Calculated properties

Compound  Space group  Method  Remark  ΔHf [eV/atom]  measured
LaYGa2O6  P4/mmm  MACE-MPA-0 (machine-learned potential)  -  -2.68  -
VSnSe4  P-3m1, #164  r2SCAN+rVV10  -  -0.58  -
Zn3PbTe4  P63mc, #186  r²SCAN  -  -0.43  -
ThRu2Ge2  I4/mmm, #139  r2SCAN+rVV10  -  -0.76  -
rhombohedral perovskite BiAlO3  -  WC  doubtful: it includes the strain energy of another functional's geometry  -2.22  -
LuPdGa2  Cmmm, #65  r²SCAN  doubtful: it includes the strain energy of another functional's geometry  -0.73  -
platinum monogermanide (PtGe)  P213, #198  BLYP  -  -0.26  PtGe (Pnma): formation enthalpy = -90.79 kJ/mol (direct synthesis calorimetry)
Mo2CB  R-3m, #166  PBE  doubtful: it includes the strain energy of another functional's geometry  -0.10  -
ScIn2AlO6  R3, #146  PBEsol  -  -2.48  -
NbSiC2  P-4m2, #115  r²SCAN  -  0.14  -
Zn2Ga2S5  P-3m1, #164  PET-OMat-S+D3(BJ) (machine-learned potential)  -  -0.64  -
Li4TaIr3O8  R-3m, #166  vdW-DF2  -  -1.67  -
InGaAl4N6  P3m1, #156  revPBE+D3(BJ)  doubtful: it includes the strain energy of another functional's geometry  -1.02  -
RuIrBr6  P-31m, #162  LDA  doubtful: it includes the strain energy of another functional's geometry  -0.56  -
ordered Ba0.5Sr0.5PtAs  P-3m1, #164  PBEsol  -  -0.98  -
Ag2CuIn  Pmm2, #25  PBE  -  0.02  -